With DFT (PBEsol), we obtain for a Pb atom occupying a Mg lattice site in tetragonal EuMg2H6 (space group P4/mmm, tetragonal) (1 out of 8) a lattice constant a of 3.663 Å, a lattice constant c of 8.009 Å, a mean distance from the doped site to its 5 nearest neighbours of 2.226 Å and a change in volume per atom of -0.584 %.
With DFT (r2SCAN), we obtain for orthorhombic CuInTe2 (space group Pmn21, orthorhombic) a lattice constant a of 4.424 Å, a lattice constant b of 8.861 Å and a lattice constant c of 6.215 Å.
With DFT (r2SCAN), we obtain for a S atom occupying an O lattice site in monoclinic CaWO4 (space group C2/c, monoclinic) (1 out of 16) a lattice constant a of 7.612 Å, a lattice constant b of 11.62 Å, a lattice constant c of 5.357 Å, a mean distance from the doped site to its nearest neighbour of 2.199 Å and a change in volume per atom of 5.816 %.
Calculations on a Tl atom occupying an In lattice site (site 1 of 2) in tetragonal ordered Hf0.5Ti0.5NiCuIn (space group P-4m2, tetragonal) (1 out of 8) with DFT (r2SCAN) yield a lattice constant a of 4.390 Å, a lattice constant c of 6.224 Å, a mean distance from the doped site to its 8 nearest neighbours of 2.767 Å and a change in volume per atom of 0.279 %.
With DFT (r2SCAN), we obtain for a Ti atom occupying a Nb lattice site in cubic NbV2 (space group Fd-3m, cubic) (1 out of 8) a lattice constant a of 7.117 Å, a mean distance from the doped site to its 16 nearest neighbours of 2.969 Å and a change in volume per atom of -0.386 %.
Calculations on tetragonal Sr2Sc2Bi2S (space group I4/mmm, tetragonal) with DFT (r2SCAN) yield a lattice constant a of 4.914 Å, a lattice constant c of 17.09 Å, a density of 5.755 g/cm³, a mean distance to the nearest neighbour of 2.822 Å and a shortest distance between two atoms of 2.457 Å.
Calculations on orthorhombic SrZnSb2 (space group Pnma, orthorhombic) with DFT (r2SCAN) yield a lattice constant a of 23.11 Å, a lattice constant b of 4.395 Å, a lattice constant c of 4.437 Å, a density of 5.845 g/cm³, a mean distance to the nearest neighbour of 2.966 Å and a shortest distance between two atoms of 2.752 Å. Experimentally, SrZnSb2 (Pnma) has a = 23.05, b = 4.37, c = 4.46 Å (diffraction, on the paper's own axes).
Calculations on monoclinic ordered K0.4Li0.6I (space group C2/m, monoclinic) with hybrid DFT (HSE06) yield a lattice constant a of 15.64 Å, a lattice constant b of 4.576 Å and a lattice constant c of 11.10 Å.